Computed values

Q: What does HSE06 give for the (0001) surface of NbGe2 [P6422] (6.8 Å film)?
A: The computed VBM–CBM gap is 0.00 eV.
In the lab, bulk NbGe2 (CrSi2 type, P6222) shows a band gap of 0 eV (metallic, no gap).

Task: estimate the BLYP result for monoclinic VNiGe [No. 11].
Answer: computed VBM–CBM gap 0.00 eV

Task: estimate the HISS result for TiMn2Ga5 [I4/mmm].
Answer: computed VBM–CBM gap 0.00 eV

Task: estimate the HSE06 result for the (010) surface of Sc3CoAg2 [Cmmm] (13.7 Å film).
Answer: computed VBM–CBM gap 0.00 eV

Task: estimate the optB86b-vdW result for a sheet of BiTe2 [C2/m] (2 layers).
Answer: computed VBM–CBM gap 0.59 eV

Task: estimate the HSE06 result for a (010) slab of monoclinic In4GaAs3Sb2 [No. 8] (6.6 Å thick film).
Answer: computed VBM–CBM gap 0.80 eV

Task: estimate the optPBE-vdW result for Re3Fe3Ga2 [Pmmm].
Answer: computed VBM–CBM gap 0.00 eV

Q: What does HSE06 give for a slab cut parallel to the (101) plane of TaAl6 (thickness ≈ 8 Å, indexed as {771} in the underlying cubic cell, Ga substituted for the outermost Al)?
A: The computed VBM–CBM gap is 0.00 eV.

Q: What does r2SCAN+SOC give for the (110) surface of Ca2PtPd [Fm-3m] (4.9 Å film)?
A: The computed VBM–CBM gap is 0.00 eV.

Q: What does TM give for Zr3CuN [Cmcm]?
A: The computed VBM–CBM gap is 0.00 eV.

Task: estimate the LDA result for monoclinic InAl3P3As [No. 8].
Answer: computed VBM–CBM gap 1.45 eV

Q: What does HSE06 give for a slab cut parallel to the (010) plane of CrIrNi (about 8 Å thick, orientation given in the ordered crystal's axes, with vanadium in place of the outermost chromium)?
A: The computed VBM–CBM gap is 0.00 eV.

Q: What does PBEsol give for In4SeS [Pm]?
A: The computed VBM–CBM gap is 0.00 eV.

Task: estimate the LDA result for a slab cut parallel to the (110) plane of NbPt4Pd2 (about 11 Å thick, orientation given in the ordered crystal's axes, with nickel in place of the outermost palladium).
Answer: computed VBM–CBM gap 0.00 eV

Task: estimate the HISS result for a (100) slab of orthorhombic NaNpCO5 [No. 31] (9.7 Å thick film).
Answer: computed VBM–CBM gap 1.90 eV

Q: What does HISS give for trigonal Cd2ZnSe3 [No. 156]?
A: The computed VBM–CBM gap is 1.98 eV.
Measurements on Cd2ZnSe3 (alloy, P63mc) find a band gap of 1.99 eV (295 K, photoluminescence).